formula, symmetry, system, functional, remark, result, experiment
wurtzite GaAs, "P6₃mc, #186", -, GW (G0W0 from PBE), -, calculated smallest direct gap 0.841 eV, GaAs (F-43m): band gap = 1.43 eV (bulk)
Cl3 I1 Li1 Na3, "R3m, #160", -, PBEsol, -, directional harmonic mean hole mass ⟨1/mh*⟩⁻¹ 0.639 mₑ, -
Ga2 In1 N3, "Imm2, #44", -, r²SCAN, without LO-TO splitting, ω_max(Γ) 665 cm^-1, -
Al1 As3 In2, "P3m1, #156", -, PBE+D3(BJ), -, VRH shear modulus G 29.57 GPa; Young's modulus (Voigt–Reuss–Hill average) 75.97 GPa; C11 103.7 GPa; C12 38.82 GPa; C13 32.64 GPa; C33 113.5 GPa, -
FePS3, C2/m, -2.4% biaxial strain in the (001) plane, optB88-vdW, not the ground state, largest local magnetic moment (spin contribution) 3.231 μB; E(ε) − E(0) 11.35 meV/atom; mean biaxial stress (tension positive) -3.947 GPa, "unstrained FePS3 (monoclinic layered, C2/m): ordered moment = 4.52 μB (single crystal, for Fe, 2 K, single-crystal neutron diffraction)"
cubic BaTiO3, Pm-3m, +3% biaxial strain in the (001) plane, HSE03, -, calculated band gap Eg 2.62 eV, "unstrained BaTiO3 (Pm-3m): band gap = 3.41 eV (thermal gap from high-temperature equilibrium conductivity (above 600 C), conductivity minimum vs PO2)"
Al2 Ga1 N4 Sc1, "Pm, #6", +1.8% shear strain between [001] and [010], PW91, -, electron effective mass m* 0.31 mₑ, -
cuprite-type Ag₂O, -, -, LDA, -, mean atomic volume 17.0 Å³/atom, volume = 17.98 Å³/atom (diffraction)
Cr1 H1 O2, "Pm, #6", -1.2% uniaxial strain along [001], SevenNet-l3i5 (machine-learned potential), -, mean atomic volume 9.1 Å³/atom, unstrained Cr1 H1 O2 (Pmn21): volume = 7.82 Å³/atom (diffraction)
hexagonal GeSb4Te7, P-3m1, -, rev-vdW-DF2, -, mean atomic volume 31.6 Å³/atom, -
TiWN2, P-6m2, +2% biaxial strain in the (0001) plane, r²SCAN, -, mean carrier speed at the Fermi energy 2.806 10⁵ m/s, -
Ga1 In1 Se1 Te1, "Fmmm, #69", +1.5% biaxial strain in the (001) plane, PET-MAD-S 1.6 (machine-learned potential), -, E(ε) − E(0) 1.968 meV/atom; mean biaxial stress (tension positive) 0.711 GPa, -
gamma-TiCu, -, +0.75% uniaxial strain along [110], revTPSS, -, density of electronic states g(E) within roughly 0.2 eV on either side of the Fermi level 0.616 states/eV per atom; mean carrier speed at the Fermi energy 3.777 10⁵ m/s, -
corundum-type Ga₂O₃, -, +1.5% uniaxial strain along [1-100], LDA, -, electron effective mass m* 0.23 mₑ, "Ga2O3 (alpha (corundum, rhombohedral), R-3c): electron mass = 0.297 m_e (film, in the basal plane, infrared ellipsometry)"
Sr3MgCoO6, R-3c, spins alternating (0001) planes, PBE+U, -, largest local magnetic moment (spin contribution) 3.307 μB, -
Bi1 Cu6 In1, "Pmm2, #25", -, PET-OMat-S (machine-learned potential), -, lowest ω_opt(Γ) (< 0 if imaginary) 66.60 cm^-1, -